DFT results

According to LDA, the (110) surface of B2 FeRh (Pm-3m) (4.2 Å film) (remark: doubtful: it includes the strain energy of another functional's geometry) has a surface energy of 2.37 J/m².

According to PBEsol, hcp technetium (10-10) (7.1 Å film) has a calculated band gap of 0.00 eV. As measured, bulk Tc (P63/mmc) has a band gap of 0 eV (a metal, no gap).

According to LDA, As2 Ca1 Fe1 Mn1 (No. 119) has a density of states within about 0.2 eV of the Fermi level of 0.742 states/eV per atom, a spin polarisation near the Fermi level of -44.97 % and a largest spin moment on one atom of 2.074 μB.

According to PBE, the (11-20) surface of In2CS (R3m) (3.8 Å film) has an electron affinity of 4.17 eV.

According to rVV10, a sheet of 3R-MoSe2 (R3m) (1 layer) has a hole mass (harmonic mean over directions) of 0.669 m_e.

According to LDA, InGaS2 (P63mc) has a calculated band gap of 0.89 eV.

According to PBEsol, chromium tetraboride (110) (No. 71) (9.7 Å film) (remark: doubtful) has a work function of 5.33 eV.

At the PBE level, a neutral Ta vacancy in wolframite InTaO4 (P2/c) (24-atom cell) shows a net spin moment of the cell of 5 μB.

At the LDA level, a neutral indium monovacancy in Ag2 In1 Sn1 (No. 123) (32-atom cell, from the pure elements) (remark: doubtful: it includes the strain energy of another functional's geometry) shows a defect formation energy of 0.63 eV.

According to PBEsol, nickel trialuminide (No. 65) has a density of states within about 0.4 eV of the Fermi level of 0.406 states/eV per atom.

At the WC level, zinc-blende SiGe (110) (4.0 Å film, hydrogen-capped) shows an electron affinity of 2.82 eV.

According to LDA, a neutral oxygen monovacancy (next to 3 Ru) in O8 Ru3 Ti1 (No. 148) (24-atom cell) has a density of states within about 0.4 eV of the Fermi level of 0.729 states/eV per atom.